{"formula": "Ta2NbVO10", "sg": "Cm", "xc": "WC", "remark": "doubtful: it includes the strain energy of another functional's geometry", "ΔHf [eV per atom]": -2.6}
{"formula": "VPt3", "sg": "Pmmn", "xc": "SCAN", "remark": "doubtful: it includes the strain energy of another functional's geometry", "ΔHf [eV per atom]": -0.6, "measured": "VPt3 (I4/mmm): formation enthalpy = -110 kJ/mol (direct synthesis calorimetry at 1473 K)"}
{"formula": "nickel vanadium sulfide NiV2S6", "sg": "C2/m", "xc": "MACE-MPA-0 (machine-learned potential)", "remark": "doubtful: it includes the strain energy of another functional's geometry", "ΔHf [eV per atom]": -0.6}
{"formula": "Ti6P3Se4S2", "sg": "C2/m", "xc": "BEEF-vdW", "ΔHf [eV per atom]": -1.2}
{"formula": "iridium nickel silicide IrNiSi", "sg": "P4/nmm", "xc": "PBEsol", "ΔHf [eV per atom]": -0.5}
{"formula": "Ca2LaYMg4Si4", "sg": "C2/m", "xc": "MACE-MPA-0 (machine-learned potential)", "ΔHf [eV per atom]": -0.4}
{"formula": "Si3GeC4", "sg": "Cm", "case": "Cm ordered phase, 33% dissimilar pairs", "xc": "WC", "remark": "doubtful: it includes the strain energy of another functional's geometry", "ΔHf [eV per atom]": -0.1}
{"formula": "potassium thallium arsenide K2TlAs", "sg": "Amm2", "xc": "r2SCAN", "ΔHf [eV per atom]": -0.4}
{"formula": "rubidium strontium cadmium antimonide Rb2SrCdSb2", "sg": "P-4m2", "xc": "PBEsol", "ΔHf [eV per atom]": -0.6}
{"formula": "Fr3Cs2AgSbP", "sg": "R3m", "xc": "r2SCAN", "ΔHf [eV per atom]": -0.4}
{"formula": "Pt5NiZn4", "sg": "P4/mmm", "xc": "MACE-MPA-0 (machine-learned potential)", "ΔHf [eV per atom]": -0.5}
{"formula": "niobium cobalt silicide NbCo2Si", "sg": "Fm-3m", "xc": "r2SCAN", "ΔHf [eV per atom]": -0.4}
{"formula": "nickel indium gallium nitride Ni9In2GaN3", "sg": "P-3m1", "xc": "LAK", "remark": "doubtful: it includes the strain energy of another functional's geometry", "ΔHf [eV per atom]": -0.1}
{"formula": "Ba3SiO5", "sg": "I4/mcm", "xc": "HSE06", "ΔHf [eV per atom]": -3.0}
{"formula": "zinc lead selenide Zn2PbSe4", "sg": "I-42m", "xc": "SevenNet-0 (machine-learned potential)", "ΔHf [eV per atom]": -0.4}
{"formula": "tin tungsten sulfide SnWS4", "sg": "R3m", "xc": "rVV10", "ΔHf [eV per atom]": -0.6}
{"formula": "hafnium germanate (HfGeO4)", "sg": "Cmmm", "xc": "RPA@r2SCAN", "ΔHf [eV per atom]": -2.7}
{"formula": "MgZnSSe", "sg": "P2/m", "xc": "HSE06", "remark": "doubtful: it includes the strain energy of another functional's geometry", "ΔHf [eV per atom]": -1.0}
{"formula": "CdIrLi2 intermetallic", "sg": "I4/mmm", "xc": "AM05", "ΔHf [eV per atom]": 0.0}
{"formula": "Ba2HfSTe2Se", "sg": "Immm", "xc": "MS-PBEl", "ΔHf [eV per atom]": -1.7}
{"formula": "ScPd6Sn2", "sg": "P-62m", "xc": "r2SCAN+rVV10", "ΔHf [eV per atom]": -0.6}
{"formula": "Hf3Nb2Se9Te", "sg": "P3m1", "xc": "HSE06", "remark": "doubtful: it includes the strain energy of another functional's geometry", "ΔHf [eV per atom]": -1.2}
{"formula": "ScInGaAlO6", "sg": "R3", "xc": "SevenNet-0+D3(BJ) (machine-learned potential)", "ΔHf [eV per atom]": -2.5}
{"formula": "magnesium tungsten sulfide MgWS4", "sg": "P2/c", "xc": "r2SCAN+rVV10", "remark": "doubtful: it includes the strain energy of another functional's geometry", "ΔHf [eV per atom]": -0.8}
{"formula": "HfZrCo2B6", "sg": "C2/m", "xc": "PBEsol", "ΔHf [eV per atom]": -0.7}
{"formula": "titanium nickel boride TiNi2B4", "sg": "Immm", "xc": "MACE-MPA-0 (machine-learned potential)", "ΔHf [eV per atom]": -0.6}
{"formula": "ScFe5 intermetallic", "sg": "P6/mmm", "xc": "r2SCAN", "ΔHf [eV per atom]": 0.0}
{"formula": "Co8Ni", "sg": "I4/mmm", "xc": "r2SCAN+rVV10", "ΔHf [eV per atom]": 0.0}
{"formula": "Pb2SO", "sg": "Pmma", "xc": "r2SCAN", "ΔHf [eV per atom]": -0.7}
{"formula": "Fe5Ge2Si", "sg": "Fmmm", "xc": "PBEsol", "remark": "not the ground state", "ΔHf [eV per atom]": -0.2}
{"formula": "Y4AsSb2Se", "sg": "Imma", "case": "Imma order with 46% unlike pairs", "xc": "LDA", "remark": "doubtful: it includes the strain energy of another functional's geometry", "ΔHf [eV per atom]": -1.5}
{"formula": "SrRhCoSnSi", "sg": "Imm2", "xc": "vdW-DF2", "ΔHf [eV per atom]": -0.5}